Computed values

B₇N₂P₂As₃ (Cm) was studied in r2SCAN+rVV10, where its volume equals 10.7 Å³ per atom.
Within Stillinger-Weber (force field), Zn₃HgS₃Te (R3m) (biaxial ε∥ = -1.6%, (0001) plane) is found to have a volume of 22.9 Å³ per atom.
Y2Ir2Co (Immm) (at 5 GPa) was studied in PBEsol, where its volume equals 18.1 Å³ per atom.
Pd₈Ge (I4/mmm) was studied in PET-MAD-S 1.6 (machine-learned potential), where its volume equals 14.8 Å³ per atom.
Ga₅AlCu₂La₂ (Amm2) (uniaxial strain ∥ [001]: +2.4%) was studied in r2SCAN+D3(BJ)-ATM, where its volume equals 19.0 Å³ per atom.
AuNi₃Se (Pm3̄m) was studied in PBEsol, where its volume equals 15.4 Å³ per atom.
Within PBEsol, Ge₃Sn₅ (Fmm2) is found to have a volume of 30.2 Å³ per atom.
C₁₅H₁₀O₂ (P1̄) (at p = 1 GPa) was studied in rVV10, where its volume equals 8.8 Å³ per atom. In experiments on C15H10O2 (P-1) at ambient pressure, the volume is 9.78 Å³/atom (296 K, diffraction).
Ta4Ir (I4/m) was studied in PBEsol, where its volume equals 16.8 Å³ per atom.
Within PBEsol, Ni₃PdTi₂HfSb₄ (Pm) is found to have a volume of 18.1 Å³ per atom.
Within r2SCAN+D3(BJ), MoWSn₂S₈ (P3m1) (uniaxial strain ∥ [11̄00]: -1%) (remark: doubtful: the cells may differ in a second way, such as a distortion that only some of them made, so their differences needn't come from the stated change) is found to have a volume of 20.1 Å³ per atom.
Within rVV10, C₂₆H₈Br₂F₁₄N₂O₄ (P1̄) (at p = 2 GPa) is found to have a volume of 10.2 Å³ per atom. As measured, C26H8Br2F14N2O4 (P-1) at ambient pressure has a volume of 11.57 Å³/atom (100 K, diffraction).
Within r2SCAN, Ga₃In₃P₂As₄ (P3m1) is found to have a volume of 24.7 Å³ per atom.
Pd2Ni3In2 (C2/m) was studied in PBEsol, where its volume equals 14.1 Å³ per atom.
SiH8 (I-4m2) (at 1 GPa) was studied in vdW-DF-C09, where its volume equals 9.4 Å³ per atom.
HfKCs₂OF₅ (I4mm) was studied in r2SCAN, where its volume equals 19.8 Å³ per atom.